Calculated properties

In<sub>2</sub>Ga<sub>4</sub>PAs<sub>5</sub> (space group #6), biaxially strained by +2.4% in the (001) plane, cell otherwise fixed | PBE | strain energy 11.82 meV atom⁻¹ | mean in-plane normal stress in the tension-positive convention 3.051 GPa
Ti<sub>2</sub>Pt<sub>2</sub>GeSi (space group #160), (11-20)-plane biaxial strain: +2% | PBEsol (remark: doubtful) | m<sub>e</sub>* 0.52 m0
Ga2AlN2As (space group P3m1) | PBEsol | calculated density 5.138 g/cm³ | mean nearest-neighbour (NN) spacing 2.006 Å | a-axis length 3.402 Å | c-axis lattice parameter 8.686 Å | N-site bond length averaged over the 4 nearest neighbours 2.013 Å
HfZrS2Se2 (space group P3m1), +1.2% biaxial strain in the (0001) plane | GLLB-SC | harmonic average of the effective mass of holes over crystal directions 0.616 m0
InAlP2 (space group P-4m2), +2.4% uniaxial strain along [001] | PBEsol | a-axis length 3.976 Å | c-axis lattice parameter 5.801 Å | calculated density 3.690 g/cm³ | mean nearest-neighbour (NN) spacing 2.426 Å | minimum distance from Al to its nearest neighbors 2.390 Å | largest Al–ligand distance in the first coordination shell 2.390 Å
intermetallic TiRuIrAl (space group #99), under 6 GPa | PBEsol | volume 13.5 Å³ per atom
In3Ga2AlSb6 (space group P3m1) | revTPSS (remark: doubtful: it includes the strain energy of another functional's geometry) | formation energy from the elements -0.03 eV/atom
magnesium cadmium selenide (MgCdSe<sub>2</sub>) (space group #122) | HSE06@PBE | calculated electronic band gap 2.44 eV
Ga2AlAsSb2 (space group P3m1), +1.5% biaxial strain in the (0001) plane | PBEsol (remark: without LO-TO splitting) | top zone-centre optical mode 344 cm-1
AlP (space group R-3m) | GFN1-xTB (tight binding) | volume 22.8 Å³ per atom
hafnium zirconium selenide (Hf<sub>2</sub>ZrSe<sub>6</sub>) (space group #164), (0001)-plane biaxial strain: +1.2% | PET-OMat-S+D3(BJ) (machine-learned potential) | strain energy 2.982 meV atom⁻¹ | mean in-plane normal stress in the tension-positive convention 1.596 GPa
gallium scandium nitride (Ga<sub>2</sub>ScN<sub>3</sub>) (space group #186) | CHGNet 0.3.0+D3(BJ) (machine-learned potential) | volume 12.4 Å³ per atom
zirconium titanium oxide (ZrTi<sub>3</sub>O<sub>8</sub>) (space group #71), (001)-plane biaxial strain: +1% | PBEsol | volume 11.1 Å³ per atom
sodium magnesium antimonide (NaMgSb) (space group #129) | r²SCAN+D4 | volume 27.0 Å³ per atom [observed: volume 27.57 Å³/atom (diffraction)]
beryllium cadmium sulfide (Be<sub>4</sub>CdS<sub>5</sub>) (space group #119) | PBEsol | calculated density 3.212 g/cm³ | mean nearest-neighbour (NN) spacing 2.148 Å | a-axis length 3.515 Å | c-axis lattice parameter 25.84 Å | Be-site bond length averaged over the 4 nearest neighbours 2.115 Å
Eu<sub>2</sub>TeSe (space group #166) | r²SCAN+rVV10 | avg. Fermi velocity v<sub>F</sub> 1.505 10⁵ m/s | largest local spin magnetic moment μ<sub>spin</sub> 6.553 Bohr magnetons
NbSi (space group Cmmm) | optB88-vdW | frequency of the lowest Γ-point optical mode (negative values denote imaginary frequencies) -90.18 cm-1
lead manganese selenide (PbMnSe<sub>2</sub>) (space group #141) | PBE | calculated density 7.091 g/cm³ | mean nearest-neighbour (NN) spacing 2.830 Å | a-axis length 8.213 Å | c-axis lattice parameter 11.66 Å | Pb-site bond length averaged over the 6 nearest neighbours 3.082 Å
spinel MgCr<sub>2</sub>S<sub>4</sub>, cell parameters taken from CdCr<sub>2</sub>S<sub>4</sub> | PBEsol | frequency of the lowest Γ-point optical mode (negative values denote imaginary frequencies) 120.2 cm-1
gallium aluminum oxide (Ga<sub>3</sub>AlO<sub>6</sub>) (space group #8) | r²SCAN+D3(BJ)-ATM (remark: doubtful: it includes the strain energy of another functional's geometry) | formation energy from the elements -2.42 eV/atom
BiSc<sub>5</sub>Se<sub>2</sub>Te<sub>7</sub>, isolated sheet | r²SCAN | mean nearest-neighbour (NN) spacing 2.830 Å | thickness between the outermost atoms 7.172 Å | a-axis length 4.118 Å | length of lattice vector b 21.53 Å | Sc-site bond length averaged over the 6 nearest neighbours 2.905 Å
aluminum nitride (AlN) (space group #225), +1% [111] uniaxial strain | PBEsol | strain energy 1.519 meV atom⁻¹ | uniaxial normal stress (compression negative) 6.569 GPa
SrCaNi5Zn5 (space group Cmm2), -1.5% uniaxial strain along [100] | TPSS | volume 15.1 Å³ per atom
SnReS<sub>2</sub>Se<sub>2</sub> (space group #156) | LDA | DOS within ~0.2 eV of E<sub>F</sub> 0.489 states/eV per atom